Computed values

[HSE06 hybrid DFT] full-Heusler Ni2NbGa: length of lattice vector a = 5.927 Å [experiment: a = 5.958 Å (Cu2MnAl type)]
[MS2] hexagonal MnAs: length of lattice vector a = 3.685 Å, unit cell dimension c = 5.476 Å [experiment: a = 3.71, c = 5.69 Å (NiAs type)]
[DFT (PBEsol)] Na2SO3 (space group P-3): length of lattice vector a = 5.466 Å, unit cell dimension c = 6.109 Å [experiment: a = 5.451, c = 6.152 Å (hexagonal)]
[vdW-DF2] Sc5Si3 (space group P6_3/mcm): length of lattice vector a = 7.972 Å, unit cell dimension c = 5.932 Å [experiment: a = 7.861, c = 5.812 Å (Mn5Si3 type)]
[HSEsol] Zr2InC MAX phase: length of lattice vector a = 3.327 Å, unit cell dimension c = 14.908 Å [experiment: a = 3.34, c = 14.91 Å (MAX phase)]
[PBE0] SnGeS3 (space group P2_1/c): length of lattice vector a = 7.904 Å, cell length b = 10.835 Å, unit cell dimension c = 6.847 Å, unit-cell angle β = 105.68 degrees [experiment: b = 10.22, c = 6.873 Å (on the paper's own axes)]
[HSE06+D3] Th3Si2 (space group P4/mbm): length of lattice vector a = 7.741 Å, unit cell dimension c = 4.069 Å [experiment: a = 7.835, c = 4.154 Å (tetragonal)]
[BEEF-vdW] rhombohedral Bi (space group R-3m): length of lattice vector a = 4.624 Å, unit cell dimension c = 12.593 Å [experiment: a = 4.546, c = 11.862 Å (trigonal)]